{"compound": "MnP-type platinum monogermanide", "system": "(100) biaxial strain, ε = +1.5%", "method": "DFT-r2SCAN", "cell volume per atom [Å³/atom]": 16.7, "measured": "unstrained PtGe (Pnma): volume 16.08 Å³/atom (diffraction)"}
{"compound": "Hf4RhAu", "space_group": "P4/mmm", "method": "DFT-r2SCAN", "cell volume per atom [Å³/atom]": 19.5}
{"compound": "HfAuAl", "space_group": "F-43m", "method": "WC", "cell volume per atom [Å³/atom]": 20.2}
{"compound": "OsO4 (osmium(VIII) oxide)", "space_group": "I-42m", "system": "under 8 GPa pressure", "method": "r2SCAN+D3(BJ)", "cell volume per atom [Å³/atom]": 12.2, "measured": "OsO4 (C2) at ambient pressure: volume 16.43 Å³/atom (diffraction)"}
{"compound": "α-titanium", "space_group": "P6_3/mmc", "method": "PET-OMAD-S (machine-learned potential)", "cell volume per atom [Å³/atom]": 16.7, "measured": "volume 17.66 Å³/atom (diffraction)"}
{"compound": "ordered In0.25Al0.75P", "space_group": "P-4m2", "system": "under 2 GPa pressure", "method": "GFN1-xTB (tight binding)", "cell volume per atom [Å³/atom]": 22.1}
{"compound": "MnCo2Ga3", "space_group": "P4/mmm", "method": "HSEsol", "remark": "doubtful: the cell isn't fully relaxed", "cell volume per atom [Å³/atom]": 12.3}
{"compound": "Zn6Se5S", "space_group": "P31m", "method": "PET-OMat-S (machine-learned potential)", "cell volume per atom [Å³/atom]": 23.0}
{"compound": "CoPtCu", "space_group": "P4/nmm", "method": "DFT-PBEsol", "cell volume per atom [Å³/atom]": 12.4}
{"compound": "SrLaAg2Ga2", "space_group": "P-3m1", "system": "-1.2% uniaxial strain along [11-20]", "method": "DFT-PBEsol", "remark": "doubtful: it relaxed to a cell whose proportions differ from the given one's by over 8%", "cell volume per atom [Å³/atom]": 24.0}
{"compound": "Ti4Cr", "space_group": "I4/m", "system": "+1.5% biaxial strain in the (001) plane", "method": "CHGNet 0.3.0 (machine-learned potential)", "cell volume per atom [Å³/atom]": 16.0}
{"compound": "In4Ga2P3Sb3", "space_group": "Pmm2", "method": "DFT-HSE06", "cell volume per atom [Å³/atom]": 28.1}
{"compound": "Li2BeSi", "space_group": "F-43m", "method": "SCAN", "cell volume per atom [Å³/atom]": 11.8}
{"compound": "L12 ZrIr3", "space_group": "Pm-3m", "method": "r2SCAN+rVV10", "cell volume per atom [Å³/atom]": 15.4, "measured": "volume 15.33 Å³/atom (diffraction)"}
{"compound": "BaCu2InSn", "space_group": "I-4m2", "method": "r2SCAN+SOC", "cell volume per atom [Å³/atom]": 23.6}
{"compound": "Ga8AsN7", "space_group": "P3m1", "method": "DFT-PBEsol", "cell volume per atom [Å³/atom]": 12.5}
{"compound": "ZrAl", "space_group": "Pnma", "method": "DFT-PBEsol", "cell volume per atom [Å³/atom]": 19.0}
{"compound": "Rh4Bi4Se3S", "space_group": "R3", "method": "HISS+SOC", "cell volume per atom [Å³/atom]": 20.3}
{"compound": "KTlS5", "space_group": "Cm", "method": "DFT (LDA)", "cell volume per atom [Å³/atom]": 23.9}
{"compound": "V6Al2C", "space_group": "Immm", "method": "DFT (LDA)", "cell volume per atom [Å³/atom]": 12.4}
{"compound": "Na2LiInBr2Cl4", "space_group": "P1", "system": "-1.6% axial strain in the [100] direction", "method": "DFT (LDA)", "cell volume per atom [Å³/atom]": 24.3}
{"compound": "Ag2HgSnS2TeSe", "space_group": "P1", "method": "r2SCAN+D3(BJ)", "cell volume per atom [Å³/atom]": 26.9}
{"compound": "TaO (tantalum(II) oxide)", "space_group": "P4/nmm", "system": "+2.4% axial strain in the [001] direction", "method": "DFT-PBEsol", "cell volume per atom [Å³/atom]": 11.4, "measured": "unstrained TaO (Fm-3m): volume 10.50 Å³/atom (diffraction)"}
{"compound": "YCuAu2", "space_group": "P4/mmm", "method": "DFT-PBEsol", "cell volume per atom [Å³/atom]": 18.5}
{"compound": "BaZnO2 (barium zinc oxide)", "space_group": "Cmcm", "system": "under 15 GPa pressure", "method": "DFT-PBEsol", "cell volume per atom [Å³/atom]": 13.5, "measured": "BaZnO2 (P3121) at ambient pressure: volume 16.84 Å³/atom (diffraction)"}
{"compound": "Rb2SnMg2Te4", "space_group": "C2/m", "method": "DFT-HSE06", "cell volume per atom [Å³/atom]": 36.7}
{"compound": "Cu2HgSnS4", "space_group": "I-42m", "system": "-1.5% biaxial strain in the (001) plane", "method": "DFT-r2SCAN", "cell volume per atom [Å³/atom]": 21.1}
{"compound": "BaCaNi", "space_group": "P2_1/m", "method": "PET-OMat-S (machine-learned potential)", "cell volume per atom [Å³/atom]": 35.1}
{"compound": "ordered LiCl0.5I0.5", "space_group": "I-42d", "system": "(001) biaxial strain, ε = +3%", "method": "DFT-r2SCAN", "cell volume per atom [Å³/atom]": 26.6}
{"compound": "CaZrCu2", "space_group": "P4/mmm", "method": "DFT-PBEsol", "cell volume per atom [Å³/atom]": 19.0}
{"compound": "PbHg4Se2Te3", "space_group": "R3m", "method": "DFT-PBEsol", "cell volume per atom [Å³/atom]": 34.1}
{"compound": "Sc3Pd2Ru", "space_group": "P4/mmm", "method": "MACE-MPA-0 (machine-learned potential)", "cell volume per atom [Å³/atom]": 17.6}